Calculated properties

VMo₃H₄ (space group P6₃/mmc, hexagonal); DFT (r2SCAN); average volume per atom: 8.5 Å^3/atom
CoH (space group P6₃/mmc, hexagonal); DFT (PBE); average volume per atom: 6.4 Å^3/atom
NiTeO₄ (space group I4₁md, tetragonal); PBE+U; average volume per atom: 11.5 Å^3/atom
Mn₇Zr₂S₁₁ (space group C2/m, monoclinic); r²SCAN+rVV10; average volume per atom: 18.9 Å^3/atom
Zr5Sn3Sb (space group P63/mcm); DFT (r2SCAN); average volume per atom: 22.4 Å^3/atom
Mn₅FeIr₄ (space group I4₁md, tetragonal); DFT (r2SCAN); average volume per atom: 13.5 Å^3/atom
Li₂BeF₄ (space group P3̄m1, trigonal); DFT (r2SCAN); average volume per atom: 9.1 Å^3/atom [measured: Li2BeF4 (R-3): volume = 10.82 Å³/atom (diffraction)]
PbGeMo₂S₆ (space group Pc, monoclinic); r²SCAN+rVV10; average volume per atom: 20.9 Å^3/atom